Within HSE06@PBE, a freestanding sheet of ZrSn3S8 is found to have an ionization energy of 7.2 eV. Within PBEsol, a freestanding sheet of vanadium(IV) sulfide (VS2) (uniaxially strained in-plane by +3%, normal to a shortest lattice vector) is found to have a mean distance to the nearest neighbour of 2.337 Å, a height between the outermost atoms of 2.946 Å, a shortest distance from S to its first shell of neighbours of 2.337 Å, a longest distance from S to its first shell of neighbours of 2.359 Å and a transverse strain in the plane of -0.727 %. Within B3LYP, orthorhombic GaB7N8 (space group Imm2, no. 44) (under an applied pressure of 1.5 GPa) is found to have a computed band gap of 2.7 eV. Within PBE, trigonal elemental sulfur (S) (space group P3_121, no. 152) (remark: doubtful) is found to have a volume of 34 Å³ per atom. In experiments on S (Fddd), the volume is 25.52 Å³/atom (diffraction). B2 ruthenium monoaluminide ((001) plane strained biaxially by +3%, remaining dimensions unchanged) was studied in r2SCAN, where its density of states within about 0.2 eV of the Fermi level equals 0.801 states/eV per atom, its mean Fermi velocity equals 5.497 10⁵ m/s, its energy relative to the unstrained cell equals 34.34 meV/atom and its mean in-plane stress, positive in tension equals 13.10 GPa. Within r2SCAN, hexagonal indium monoarsenide (InAs) (space group P6_3/mmc, no. 194) (remark: without LO-TO splitting) is found to have a highest zone-center phonon of 149 cm⁻¹. Experimentally, InAs (zinc blende, F-43m) has a highest zone-centre phonon of 218.7 cm⁻¹ (300 K, micro-Raman backscattering). Within HSE06, cubic elemental selenium (Se) (space group Pm-3m, no. 221) is found to have a computed band gap of 0.0 eV. As measured, Se (P3121) has a band gap of 1.85 eV. monoclinic CdMnO2 (space group C2/m, no. 12) was studied in PBE, where its volume equals 12 Å³ per atom. Within PBE, Tm3Co3Bi4 (space group I-43d) is found to have a formation energy of -0.3 eV per atom. TaCr4C5 (space group R-3m) (no spin) was studied in LAK (remark: doubtful: it includes the strain energy of another functional's geometry), where its energy relative to the ferromagnetic start equals 555.3 meV per Cr atom. Within PBE, trigonal Ga2AlN3 (space group P3m1, no. 156) ([11-20] axis strained by +3%, remaining dimensions unchanged) is found to have an electron effective mass of 0.20 electron masses. tetragonal Ag4BaN2 (space group I4_1/amd, no. 141) was studied in PBE, where its formation energy equals 0.3 eV per atom.